First-principles data

compound  symmetry  system  functional  remark  theoretical direct band gap [eV]  lab value
Sc2Ge2Te5  P-3m1  +3% biaxial strain in the (0001) plane  GLLB-SC  -  1.136  -
HfZrSn2S8  Pm  +1% biaxial strain in the (001) plane  HSE06+D3(BJ)-ATM  -  1.967  -
HInO₂  No. 205  starting from the Pa-3 structure  HSE06@PBE  -  3.491  HInO2 (Pmn21): optical gap = 3.7 eV (at an unstated temperature, by diffuse reflectance, on a powder)
SrSe  Fm-3m  +1.2% shear strain between [001] and [110]  HSE06@PBE  -  3.627  unstrained SrSe (Fm-3m): smallest direct gap = 4.47 eV (single crystal, optical spectra)
ZrTiO₄  No. 115  -  DFT (PBE)  -  2.434  ZrTiO4 (alloy, Pbcn): band gap = 3.65 eV (diffuse reflectance at room temperature)
GeSnO2  Imma  -  HSE06 hybrid DFT  -  2.890  -
GaSBr  No. 59  uniaxial ε_[010] = -3.6%, ε⊥ = 0  HSE06@PBE  -  2.076  -
In₃GaSe₂S₂  No. 156  +1.5% biaxial strain parallel to (0001)  PBE+D3(BJ)  -  0.333  -
rock-salt CaO  No. 225  at 3 GPa  r2SCAN meta-GGA  -  4.550  CaO (Fm-3m) at ambient pressure: smallest direct gap = 7.08 eV (assigned to Γ though others put the least direct gap at X, at an unstated temperature)
Nowotny–Juza LiZnN  -  -  GW (G₀W₀@PBE)  -  1.083  band gap = 1.98 eV (photoacoustic spectroscopy)
tetragonal YOF  P4/nmm  -  rSCAN  -  5.702  YOF (R-3m): band gap = 7.2 eV (powder)
MgCd₃ZnTe₅  No. 8  +2% biaxial strain parallel to (001)  DFT (PBEsol)  -  0.901  -
CrSi₂  No. 181  at 1.5 GPa  GW (G₀W₀@PBE)  -  0.659  CrSi2 (P6222) at ambient pressure: smallest direct gap = 0.67 eV (optical absorption)
Sn₂GeSi₃N₈  No. 6  -  HSE06@PBE  -  3.426  -
Sr₂HgB₂O₆  No. 166  -3% biaxial strain parallel to (0001)  DFT (PBEsol)  -  1.480  -
willemite-II Si₃N₄  -  -  PBE+D3(BJ)  -  4.161  Si3N4 (γ, spinel, Fd-3m): band gap = 5.05 eV
cubic BN  -  at 3 GPa  GW (G₀W₀@LDA)  -  11.06  BN (hexagonal (layered), P63/mmc): smallest direct gap = 6.42 eV (film, 300 K, photocurrent excitation spectroscopy)
Ge5Si3  Cm  +4.5% uniaxial strain along [100]  HSE06@PBE  -  1.109  -
Pb2HfTiO6  Pmm2  +2.4% biaxial strain in the (001) plane  r2SCAN meta-GGA  -  2.732  -
MoSSe  -  sheet, -2% biaxial strain in its plane  rSCAN  -  1.760  -
InGa3Se3S  P3m1  at 1 GPa  PBE+D3(BJ)  -  0.681  -
Zn₂SeTe  No. 160  uniaxial ε_[0001] = +3%, ε⊥ = 0  HSE06@PBE  -  1.194  unstrained ZnSe0.5Te0.5 (alloy, F-43m): band gap = 2.3 eV
InAlGa₂S₆  No. 8  uniaxial strain ε = -0.75% along [010]  HSE06@PBE  -  2.660  -
Ga₅AlP₃As₃  No. 8  -  HSE06@PBE  -  1.865  -
HfZrO₄  No. 59  strained +6.75% in shear between [100] and [001]  HSE06@PBE  -  6.324  -
LiF  No. 225  -  GW (G₀W₀@PBE)  -  14.29  band gap = 14.2 eV
BaSrZr₂O₆  No. 38  -  HSE06@PBE  -  5.473  -
zinc-blende GaP  -  -  DFT-LDA  -  1.423  smallest direct gap = 2.9 eV (0 K)
In₄AlP₄Sb  No. 8  -  TPSS  -  0.165  -
Cu4InGa3O8  P-3m1  +2% biaxial strain in the (10-10) plane  PBE+U  -  1.579  -
HfZrGe₂O₈  No. 82  -  DFT (PBEsol)  -  4.145  -
Pb₂Sn₄SSe₅  No. 8  uniaxial strain ε = -1.5% along [001]  HSE06@PBE  doubtful: the gap is so narrow that the bands may be crossed or inverted  0.027  -